First-principles data

[r2SCAN+U] SrCo2Fe(PO4)3 [Imma]: shear modulus of elasticity = 59.6 GPa, E-modulus = 153 GPa, Poisson coefficient = 0.28, density = 3.99 g cm⁻³, bulk modulus B = 117 GPa, universal anisotropic index = 0.12
[r²SCAN] tetragonal NiRh4 [#87]: shear modulus of elasticity = 134 GPa, E-modulus = 343 GPa, Poisson coefficient = 0.28, density = 11.8 g cm⁻³, bulk modulus B = 259 GPa, universal anisotropic index = 0.40
[r²SCAN] CaInN [P4/nmm]: shear modulus of elasticity = 49.2 GPa, E-modulus = 122 GPa, Poisson coefficient = 0.24, density = 5.12 g cm⁻³, bulk modulus B = 75.3 GPa, universal anisotropic index = 0.27
[r²SCAN] tetragonal Y2CuAg3 [#99]: shear modulus of elasticity = 26.6 GPa, E-modulus = 72.2 GPa, Poisson coefficient = 0.35, density = 7.69 g cm⁻³, bulk modulus B = 81.9 GPa, universal anisotropic index = 1.3
[r2SCAN+rVV10] orthorhombic Ba2MgSb2 [#72]: shear modulus of elasticity = 17.2 GPa, E-modulus = 44.3 GPa, Poisson coefficient = 0.29, density = 4.81 g cm⁻³, bulk modulus B = 34.7 GPa, universal anisotropic index = 0.34
[r²SCAN] trigonal SrPtGeO6 [#163]: shear modulus of elasticity = 47.9 GPa, E-modulus = 125 GPa, Poisson coefficient = 0.31, density = 6.15 g cm⁻³, bulk modulus B = 103 GPa, universal anisotropic index = 1.0
[r²SCAN] hexagonal Hf5GaSb3 [#193]: shear modulus of elasticity = 73.5 GPa, E-modulus = 185 GPa, Poisson coefficient = 0.26, density = 12 g cm⁻³, bulk modulus B = 128 GPa, universal anisotropic index = 0.14 [experimental value: density 12.398 g/cm³ (hexagonal, X-ray density)]
[r²SCAN] Sr2Mg3Zn [R-3m]: shear modulus of elasticity = 17.6 GPa, E-modulus = 44.1 GPa, Poisson coefficient = 0.25, density = 3.00 g cm⁻³, bulk modulus B = 29.2 GPa, universal anisotropic index = 0.47
[r²SCAN] rhombohedral Y3Ag3SbS8 [#166]: shear modulus of elasticity = 18.6 GPa, E-modulus = 50.7 GPa, Poisson coefficient = 0.36, density = 4.73 g cm⁻³, bulk modulus B = 58.3 GPa, universal anisotropic index = 3.2
[r2SCAN+rVV10] triclinic Dy(IO3)3·2H2O [#2]: shear modulus of elasticity = 20.9 GPa, E-modulus = 52.0 GPa, Poisson coefficient = 0.24, density = 5.16 g cm⁻³, bulk modulus B = 31.0 GPa, universal anisotropic index = 1.1
[r²SCAN] La2AgInS5 [Cmc21]: shear modulus of elasticity = 26.9 GPa, E-modulus = 71.1 GPa, Poisson coefficient = 0.32, density = 5.37 g cm⁻³, bulk modulus B = 64.6 GPa, universal anisotropic index = 0.18
[r2SCAN+U] tetragonal Cs3NiF7 [#127]: shear modulus of elasticity = 11.2 GPa, E-modulus = 29.4 GPa, Poisson coefficient = 0.32, density = 4.61 g cm⁻³, bulk modulus B = 26.6 GPa, universal anisotropic index = 1.7
[r²SCAN] orthorhombic SrCaSn [#62]: shear modulus of elasticity = 21.7 GPa, E-modulus = 53.1 GPa, Poisson coefficient = 0.23, density = 3.90 g cm⁻³, bulk modulus B = 31.9 GPa, universal anisotropic index = 0.22
[r2SCAN+U] triclinic BaFeCr2O8 [#2]: shear modulus of elasticity = 23.0 GPa, E-modulus = 50.7 GPa, Poisson coefficient = 0.10, density = 3.91 g cm⁻³, bulk modulus B = 17.3 GPa, universal anisotropic index = 2.0
[r²SCAN] BaInF5 [P21/c]: shear modulus of elasticity = 21.6 GPa, E-modulus = 56.3 GPa, Poisson coefficient = 0.30, density = 5.07 g cm⁻³, bulk modulus B = 46.9 GPa, universal anisotropic index = 1.1
[r2SCAN+U] MgNiGe2O6 [C2/c]: shear modulus of elasticity = 71.2 GPa, E-modulus = 182 GPa, Poisson coefficient = 0.28, density = 4.98 g cm⁻³, bulk modulus B = 135 GPa, universal anisotropic index = 0.37
[r²SCAN] tetragonal YPt3As [#107]: shear modulus of elasticity = 50.8 GPa, E-modulus = 138 GPa, Poisson coefficient = 0.36, density = 13.6 g cm⁻³, bulk modulus B = 167 GPa, universal anisotropic index = 0.61
[r²SCAN] rhombohedral LaCo2Ni [#160]: shear modulus of elasticity = 18.9 GPa, E-modulus = 52.8 GPa, Poisson coefficient = 0.40, density = 7.43 g cm⁻³, bulk modulus B = 86.5 GPa, universal anisotropic index = 58
[r²SCAN] K2Ca(CO3)2 [R-3m]: shear modulus of elasticity = 24.0 GPa, E-modulus = 62.6 GPa, Poisson coefficient = 0.30, density = 2.63 g cm⁻³, bulk modulus B = 48.0 GPa, universal anisotropic index = 2.2 [experimental value: density 2.61 g/cm³ (buetschliite), bulk modulus 48.8 GPa (single crystal, 298 K, single-crystal synchrotron XRD in helium to 6 GPa)]
[r2SCAN+rVV10] C11H9F2NO2 [P-1]: shear modulus of elasticity = 6.2 GPa, E-modulus = 16.1 GPa, Poisson coefficient = 0.30, density = 1.61 g cm⁻³, bulk modulus B = 12.0 GPa, universal anisotropic index = 5.1
[r²SCAN] monoclinic ordered ScZr0.5Ti0.5N2 [#10]: shear modulus of elasticity = 181 GPa, E-modulus = 435 GPa, Poisson coefficient = 0.20, density = 5.36 g cm⁻³, bulk modulus B = 243 GPa, universal anisotropic index = 0.01
[r²SCAN] orthorhombic MoPt2 [#71]: shear modulus of elasticity = 146 GPa, E-modulus = 375 GPa, Poisson coefficient = 0.29, density = 17.8 g cm⁻³, bulk modulus B = 296 GPa, universal anisotropic index = 0.49
[r²SCAN] cubic Hf3ZrCN3 [#221]: shear modulus of elasticity = 185 GPa, E-modulus = 452 GPa, Poisson coefficient = 0.22, density = 11.8 g cm⁻³, bulk modulus B = 270 GPa, universal anisotropic index = 0.15
[r²SCAN] tetragonal ScPt6Ga [#123]: shear modulus of elasticity = 82.4 GPa, E-modulus = 221 GPa, Poisson coefficient = 0.34, density = 17.4 g cm⁻³, bulk modulus B = 229 GPa, universal anisotropic index = 0.28